compound	space group	system	functional	remark	result	measured
rutile germanium oxide	P4_2/mnm, tetragonal	biaxial ε∥ = +1%, (001) plane	PBE	without LO-TO splitting	top zone-centre optical mode 770 1/cm	unstrained GeO2 (rutile, P42/mnm): highest zone-centre phonon = 870 cm⁻¹ (single crystal, nonpolarized backscattering Raman)
ordered CuGa0.5Al0.5Te2	I-4, tetragonal	biaxial ε∥ = -0.5%, (001) plane	PBEsol	-	cell volume per atom 27 Å3/atom	-
vacancy-ordered double perovskite K2TiCl6	Fm-3m	-	PBE	-	static k value 13	-
Pt1 Re1 S2 Te2	Imm2, orthorhombic	biaxial ε∥ = +1%, (100) plane	PBEsol	-	cell volume per atom 23 Å3/atom	-
Bi5 Ga1 In5 Sb1	Pmm2, orthorhombic	uniaxial strain ε = -1% along [010]	PBE+D3(BJ)	-	density of states within about 0.4 eV of the Fermi energy 0.348 states/eV per atom; ΔE vs. the undeformed cell 0.472 meV atom⁻¹; uniaxial stress (+ tensile, − compressive) -0.495 GPa	-
CoF2	P42/mnm	-	RPBE	not the ground state; without LO-TO splitting	top zone-centre optical mode 436 1/cm	-
ordered MoS0.5Se0.5Te	P3m1, trigonal	biaxial ε∥ = +0.75%, (0001) plane	PBE+D3(BJ)	-	cell volume per atom 21 Å3/atom	-
C1 N4 Ta2 V3	Amm2, orthorhombic	-	PET-OMat-S (machine-learned potential)	-	lowest q = 0 optical phonon frequency ν_opt (minus sign if imaginary) 117.1 1/cm	-
dicopper oxide (Cu2O)	Pn-3m, cubic	-	PBEsol+D3(BJ)	-	calculated E_gap 0.6 eV	band gap = 2.17 eV (cuprite)
Co5 Fe3	Pmm2, orthorhombic	-	MACE-MPA-0 (machine-learned potential)	-	compression modulus 202 GPa	-
O8 Si3 Ti1	C2/m, monoclinic	-	LDA	doubtful	electron effective mass 2.30 mₑ	-
Co4B3	C2/c	-	PBE	doubtful: it includes the strain energy of another functional's geometry	formation energy -0.2 eV atom⁻¹	-
barium hexaboride (BaB6)	Pm-3m, cubic	biaxial ε∥ = +1.5%, (111) plane	revPBE+D3(BJ)	-	lowest q = 0 optical phonon frequency ν_opt (minus sign if imaginary) 184.6 1/cm	-
ordered PtSi0.5Ge0.5	Pmc2_1, orthorhombic	biaxial ε∥ = +0.5%, (001) plane	PBE	-	cell volume per atom 16 Å3/atom	-
ordered NaMg0.5Cd0.5	P6_3/mmc, hexagonal	-	LDA	-	a 4.998 Å; cell parameter along the c axis 9.508 Å; mass density 2.950 g/cm3; average nearest-neighbor distance 3.009 Å	-
cubic SrTiO3	Pm-3m	+2.25% shear strain between [110] and [001]	PBEsol	-	ΔE vs. the undeformed cell 2.115 meV atom⁻¹; tangential stress 2.566 GPa	-
Ga6 Y1	Pm-3m, cubic	-	WC	-	cell volume per atom 29 Å3/atom	Ga6 Y1 (P4/nbm): volume = 19.07 Å³/atom (diffraction)
Ge1 Pd1 Pt1 Si1	Pm, monoclinic	biaxial ε∥ = +0.5%, (001) plane	PBE	-	calculated E_gap 0.0 eV	-
Al1 Cu1 S1 Se1	R3m, rhombohedral	-	PBEsol+D3(BJ)	-	compression modulus 78 GPa	-
Mo3 S8 V1	P-6m2, hexagonal	(0001)-plane biaxial strain: -4.5%, cell clamped out of plane	PBE+D3(BJ)	-	average nearest-neighbor distance 2.353 Å; distance from vanadium to the closest atom in its first coordination shell 2.303 Å; d_max from V to its first coordination shell 2.303 Å	-
ordered In0.5Ga0.5As	R-3m, rhombohedral	biaxial ε∥ = +1.6%, (0001) plane	TPSS	-	density of states within about 0.2 eV of the Fermi energy 0.551 states/eV per atom; Fermi-surface average of vF 7.617 10⁵ m/s	-
Ge1 O7 Sc2 Sn1	Cm, monoclinic	-	MACE-MPA-0 (machine-learned potential)	-	cell volume per atom 14 Å3/atom	-
ordered In0.75Ga0.25Te	Cmmm, orthorhombic	-	PBE	-	density of states within about 0.2 eV of the Fermi energy 0.429 states/eV per atom	-
CaTi3O6	P4/mmm	-	PBEsol	-	density of states within about 0.2 eV of the Fermi energy 0.414 states/eV per atom; spin polarization around the Fermi energy 72.48 %; maximum local spin moment 1.469 μ_B	-
Cu1 S3 Sc2 Se1	P-6m2, hexagonal	+1.5% [11-20] uniaxial strain, lateral dimensions fixed	LDA	-	calculated E_gap 0.0 eV	-
MnFePt3Ni3	P-4m2	+3% biaxial strain in the (001) plane	PBE	-	magnetic moment per atom 1.3 μB/atom	-
Cr2 Ga5 Hf3 In1	Pmmn, orthorhombic	-	PBE	-	maximum local spin moment 0.250 μ_B	-
Ge1 O4 Ti1	P6_3mc, hexagonal	-	PBEsol	without LO-TO splitting	top zone-centre optical mode 1028 1/cm	-
ordered In0.75Ga0.25Se0.625S0.375	P3m1, trigonal	-	GLLB-SC	-	calculated lowest direct bandgap 1.098 eV	-
hafnium dioxide (HfO2)	-	two-dimensional structure	PBE	-	CBM depth below vacuum 3.0 eV	-
Hf3S4Se2	Cm	-0.5% biaxial strain in the (010) plane	PBE+D3(BJ)	-	reciprocal of the direction-averaged inverse hole effective mass 0.400 mₑ; ΔE vs. the undeformed cell 0.404 meV atom⁻¹; average in-plane stress (σxx + σyy)/2 (tensile > 0) -0.483 GPa	-
ordered InSe0.5S0.5	Pmn2_1, orthorhombic	(001)-plane biaxial strain: +1.6%, cell clamped out of plane	mBJ	-	calculated E_gap 2.0 eV	-